{"formula": "Br1 Mg1 Sb1 Se2", "sg": "#12", "xc": "PBEsol", "computed band gap [eV]": 1.5}
{"formula": "C2H3AgClN", "sg": "#11", "case": "at 4.5 GPa", "xc": "TASK", "computed lowest direct band-gap energy E_dir [eV]": 3.693}
{"formula": "Ba1 Cu2 Ge1 S4", "sg": "#152", "case": "+0.8% biaxial strain in the (0001) plane", "xc": "r2SCAN", "perpendicular strain ε⊥ along the (0001) normal [%]": -0.601}
{"formula": "Ge1 Mg3 O1", "sg": "#221", "xc": "SOGGA", "GH [GPa]": 62.42, "Hill-averaged Young's modulus [GPa]": 149.6, "c11 [GPa]": 165.0, "c12 [GPa]": 41.56, "c44 [GPa]": 62.89, "VRH Poisson's ratio": 0.199}
{"formula": "Be3 Cd1 Se2 Te2", "sg": "#160", "xc": "PBEsol", "static dielectric constant": 9}
{"formula": "TiSi", "sg": "P4/mmm", "xc": "OFR2", "volume per atom [A^3/atom]": 14}
{"formula": "TaMo8", "sg": "I4/mmm", "xc": "r2SCAN", "electronic DOS in a window of about ±0.2 eV centered on the Fermi energy [states/eV per atom]": 0.484}
{"formula": "Co1 Mo6 Ru1", "sg": "#200", "xc": "optB86b-vdW", "net spin moment [μB per atom]": 0.1}
{"formula": "RbIBr2", "sg": "R-3m", "xc": "TASK", "remark": "doubtful", "hole effective mass mh* harmonically averaged over directions [m0]": 2.376}
{"formula": "Cl4 O1 Os1 Tl1", "sg": "#12", "case": "+3% biaxial strain in the (100) plane", "xc": "PBEsol", "electronic DOS in a window of about ±0.2 eV centered on the Fermi energy [states/eV per atom]": 0.565}
{"formula": "HgCaC4N4S4", "sg": "I-4", "xc": "optB88-vdW", "computed lowest direct band-gap energy E_dir [eV]": 2.118}
{"formula": "half-Heusler HfPdSn", "case": "-1.2% biaxial strain in the (111) plane", "xc": "r2SCAN", "a-axis length [Å]": 6.287, "ρ_calc [g/cm3]": 10.79, "mean nearest-neighbour distance [Å]": 2.713, "shortest Sn–X distance (X in the first shell) [Å]": 2.716, "maximum distance from Sn to its first-shell neighbors [Å]": 2.742, "perpendicular strain ε⊥ along the (111) normal [%]": 0.901, "lab value": "unstrained HfPdSn (F-43m): a = 6.299 Å (diffraction)"}